{"compound": "In5As4Sb", "space_group": "#160", "system": "uniaxial strain ε = -1.5% along [11-20]", "method": "PET-MAD-S 1.6 (machine-learned potential)", "volume [Å³/atom]": 29.5}
{"compound": "Ta2NbPt3Al6", "space_group": "#65", "method": "HISS", "volume [Å³/atom]": 15.4}
{"compound": "BaCdPb", "space_group": "#194", "method": "r2SCAN+SOC", "volume [Å³/atom]": 35.5}
{"compound": "Rb3NbSeTe3", "space_group": "#160", "method": "r²SCAN", "volume [Å³/atom]": 42.1}
{"compound": "Hf2PtSe3STe2", "space_group": "#8", "system": "biaxially strained by +3% in the (001) plane", "method": "rVV10", "volume [Å³/atom]": 26.8}
{"compound": "Sr4GeTeI2", "space_group": "#10", "system": "uniaxial strain ε = +1.5% along [100]", "method": "PET-OMAD-S (machine-learned potential)", "volume [Å³/atom]": 37.4}
{"compound": "Mg6GeO8", "space_group": "#225", "method": "rigid-ion Morse (force field)", "volume [Å³/atom]": 10.1}
{"compound": "Mg2ZrAu4Ge", "space_group": "#123", "method": "r²SCAN", "volume [Å³/atom]": 18.3}
{"compound": "SrMg5Sb4", "space_group": "#164", "method": "PET-OMat-S+D3(BJ) (machine-learned potential)", "volume [Å³/atom]": 27.3}
{"compound": "Li2Ga2SeS3", "space_group": "#5", "method": "SevenNet-l3i5+D3(BJ) (machine-learned potential)", "volume [Å³/atom]": 20.2}
{"compound": "Pt5InAs", "space_group": "#123", "method": "TM", "volume [Å³/atom]": 16.2}
{"compound": "Si3N", "space_group": "#182", "method": "r2SCAN+SOC", "volume [Å³/atom]": 12.2}
{"compound": "tantalum pentoxide", "space_group": "#59", "system": "uniaxial strain ε = +2% along [001]", "experiment": "unstrained Ta2O5 (Pmmm): volume = 12.73 Å³/atom (diffraction)", "method": "PET-MAD-S 1.6 (machine-learned potential)", "volume [Å³/atom]": 14.0}
{"compound": "Cu3ScAl2O6", "space_group": "#12", "method": "r²SCAN", "volume [Å³/atom]": 10.8}
{"compound": "Ir2InAl", "space_group": "#123", "method": "AM05", "volume [Å³/atom]": 14.9}
{"compound": "TaNb2WP4", "space_group": "#25", "method": "PBEsol", "volume [Å³/atom]": 15.2}
{"compound": "Mg2HgI6", "space_group": "C2/m", "method": "rVV10", "volume [Å³/atom]": 35.8}
{"compound": "AlIn3N2PAs", "space_group": "#8", "method": "PBEsol", "volume [Å³/atom]": 19.3}
{"compound": "CGeSi4", "space_group": "#156", "method": "GFN1-xTB (tight binding)", "volume [Å³/atom]": 18.8}
{"compound": "ZrAuGa2", "space_group": "#123", "method": "LDA", "volume [Å³/atom]": 16.7}
{"compound": "Mg2Cd2Hg2TeS5", "space_group": "#5", "system": "uniaxial strain ε = +3% along [010]", "method": "HSE06", "volume [Å³/atom]": 26.3}
{"compound": "Nd3PbN", "space_group": "#221", "method": "PBEsol", "volume [Å³/atom]": 23.5}
{"compound": "MgWSe4", "space_group": "P2/c", "method": "vdW-DF2", "volume [Å³/atom]": 25.9}
{"compound": "Pb4SSe3", "space_group": "#47", "method": "r²SCAN", "volume [Å³/atom]": 28.8}